DFT results

hexagonal MnFe$_{5}$ (11$\bar{2}$2) [P6$_{3}$mc, hexagonal] / DFT (r2SCAN) / surface energy: 1.95 J/m²
monoclinic Fe$_{2}$VS$_{4}$ [C2, monoclinic] / r²SCAN+rVV10 / volume: 16.1 Å³ per atom
monoclinic Rh$_{5}$AuC$_{4}$ [C2/m, monoclinic] / DFT (r2SCAN) / formation energy: 0.11 eV per atom
trigonal CaMgCu$_{2}$As$_{2}$ [P$\bar{3}$m1, trigonal] / DFT (r2SCAN) / magnetic moment: 0.00 μB per atom
orthorhombic Cd$_{2}$Zn$_{3}$O$_{5}$ [Cmc2$_{1}$, orthorhombic] / DFT (r2SCAN) / density: 6.69 g/cm³ / energy above competing phases: 20 meV/atom / cohesive energy: 3.54 eV/atom
monoclinic Ta$_{3}$Pt$_{4}$C [P2$_{1}$/m, monoclinic] / DFT (r2SCAN) / volume: 14.8 Å³ per atom
monoclinic V$_{5}$Ru$_{2}$Pt$_{3}$ [P2/m, monoclinic] / DFT (r2SCAN) / magnetic moment: 0.00 μB per atom
monoclinic RbNaCoMnSe$_{3}$ [C2/m, monoclinic] / DFT (r2SCAN) / density: 3.91 g/cm³ / energy above competing phases: 62 meV/atom / cohesive energy: 3.42 eV/atom
tetragonal Lu$_{3}$FeCo$_{2}$C$_{3}$ [P$\bar{4}$m2, tetragonal] / DFT (r2SCAN) / volume: 14.4 Å³ per atom
tetragonal SiO$_{2}$ [I$\bar{4}$2d, tetragonal] / hybrid DFT (HSE06) / calculated least direct gap: 7.72 eV; vs observed: SiO2 (P42/mnm): optical gap 8.75 eV (single crystal, 290 K, optical absorption threshold)
Y2PtP2S [Pm] / r²SCAN+rVV10 / calculated band gap: 0.00 eV
monoclinic Cu$_{3}$V$_{2}$O$_{6}$ [C2/m, monoclinic] / r²SCAN+U / largest atomic moment: 0.72 μB / magnetisation: 0.10 T / size of the spin polarisation at Fermi level: 100 %
orthorhombic Na$_{4}$PdPtTe$_{4}$ [Pmc2$_{1}$, orthorhombic] / r²SCAN+rVV10 / density: 5.60 g/cm³ / energy above competing phases: 38 meV/atom / cohesive energy: 3.30 eV/atom
tetragonal ScNi$_{2}$Si$_{3}$ [I4/mmm, tetragonal] / DFT (r2SCAN) / bulk modulus: 150 GPa
rhombohedral BaMoO$_{3}$ [R$\bar{3}$m, rhombohedral], u: 4.1, double counting: following, bands: pbesol, kelvin: 600 / PBEsol+DMFT at 600 K with U = 4.1 eV / magnetic ions' share of the states at the poorer edge of the gap by DMFT, taken as 0 if there is no gap or a wide band sets it: 0.00 %
monoclinic Mo$_{4}$C [P2$_{1}$, monoclinic] / DFT (r2SCAN) / formation energy: -0.04 eV per atom
monoclinic AgCuPtS$_{2}$ [P2$_{1}$/c, monoclinic] / r²SCAN+rVV10 / formation energy: -0.30 eV per atom
trigonal Hf$_{4}$VC$_{3}$As$_{2}$ [P$\bar{3}$m1, trigonal] / DFT (PBEsol) (remark: the magnetic order is undecided) / magnetic moment: 0.00 μB per atom
triclinic GeMoO$_{4}$ ($\bar{2}$ 2 1) [P$\bar{1}$, triclinic] / DFT (r2SCAN) / surface energy: 1.45 J/m²
RbLi(NO₃)₂ (101) surface [P2₁] / DFT (r2SCAN) / surface energy: 0.17 J/m²
tetragonal Ba$_{2}$ZrMoO$_{6}$ [P4/mmm, tetragonal] / r²SCAN+U / formation energy: -3.15 eV per atom
monoclinic Cu$_{5}$RuO$_{4}$ [P2$_{1}$/m, monoclinic] / DFT (r2SCAN) / density: 6.77 g/cm³ / energy above competing phases: 50 meV/atom / cohesive energy: 4.33 eV/atom / states at Fermi level: 0.19 per eV per atom
Th3Pt4Sb4 [P-43m] / hybrid DFT (HSE06) / calculated band gap: 0.87 eV
tetragonal CoGaAl [I4/mmm, tetragonal] / DFT (r2SCAN) / density: 5.84 g/cm³ / energy above competing phases: 125 meV/atom / cohesive energy: 3.95 eV/atom / states at Fermi level: 0.28 per eV per atom
monoclinic Sn$_{2}$OS$_{3}$ [C2/m, monoclinic] / r²SCAN+rVV10 / volume: 19.8 Å³ per atom
monoclinic Fe$_{2}$TiO$_{5}$ [C2/m, monoclinic], transition: Néel / HSE06 fit to orders / Curie-Weiss temperature by the fit to orders in HSE06: -929 K
NbPS [Immm] / DFT (r2SCAN) / magnetic moment: 0.00 μB per atom
tetragonal Ni$_{6}$CuGa [P4/mmm, tetragonal] / DFT (r2SCAN) / density: 9.25 g/cm³ / energy above competing phases: 39 meV/atom / cohesive energy: 4.43 eV/atom / states at Fermi level: 0.75 per eV per atom
hexagonal GaMoO$_{3}$ [P6$_{3}$/mmc, hexagonal] / r²SCAN+U / bulk modulus: 211 GPa
monoclinic Cs$_{3}$TlSc$_{2}$Te$_{6}$ [C2/c, monoclinic] / hybrid DFT (HSE06) / calculated least direct gap: 1.83 eV / density: 4.25 g/cm³ / energy above competing phases: 70 meV/atom
monoclinic UReO$_{6}$ [P2$_{1}$/m, monoclinic] / r²SCAN+rVV10 / energy above competing phases: 38 meV/atom
monoclinic TaNb$_{2}$Se$_{5}$ [P2$_{1}$/m, monoclinic] / r²SCAN+rVV10 / calculated band gap: 0.00 eV